DFT results

At the GGA-PBEsol level, Au replacing Pt (AuPt) in L10 PtNi (space group P4/mmm, tetragonal) (on 1 of 16 sublattice sites) shows a cell parameter a of 2.687 angstrom, a c-axis lattice parameter of 3.568 angstrom, an average distance from the dopant site to its 12 nearest neighbors of 2.657 angstrom and a relative change in volume per atom of 0.402 %.
According to r2SCAN meta-GGA, the (001) surface of MnGe (space group P2<sub>1</sub>3, cubic) (4.8 Å thick film) has a work function φ of 4.63 eV.
According to MACE-MPA-0 (machine-learned potential), the neutral Hg vacancy (VHg) in jacutingaite (HgPt<sub>2</sub>Se<sub>3</sub>) (36-atom host supercell, chemical potentials taken from the elemental phases) has an E<sub>f</sub> of 0.41 eV.
According to GGA-PBEsol, KSrCO3F (space group P-6m2) has a formation energy from the elements of -2.48 eV atom⁻¹.
Experiment gives Ge2N2O (Cmc21) a volume of 13.68 Å³/atom (diffraction). At the PET-MAD-S 1.6 (machine-learned potential) level, Ge<sub>2</sub>N<sub>2</sub>O (space group Imm2, orthorhombic) shows a volume of 13.8 Å³/atom.
According to PBE+D3(BJ), ReMo<sub>2</sub>S<sub>5</sub>Se (space group Cm, monoclinic) has a cell parameter a of 15.20 angstrom, a b-axis lattice constant of 3.148 angstrom, a c-axis lattice parameter of 7.080 angstrom, a density ρ of 6.556 g/cm³, a ⟨d<sub>NN</sub>⟩ of 2.407 angstrom and an angle between the a and c axes of the conventional cell of 112.6 degrees.
According to SevenNet-0 (machine-learned potential), the (11-20) surface of rhombohedral GeTe (6.3 Å thick film) has a surface energy γ of 0.33 J m-2.
According to BLYP, Sn replacing P (SnP) (site 4 of 7) in Al<sub>4</sub>Ga<sub>3</sub>P<sub>7</sub> (space group R3m, rhombohedral) (dopant: Sn, 14.3%) (remark: doubtful) has a net spin magnetic moment per cell of 0.226 Bohr magnetons and a largest single-site spin moment (m<sub>max</sub>) of 0.107 Bohr magnetons.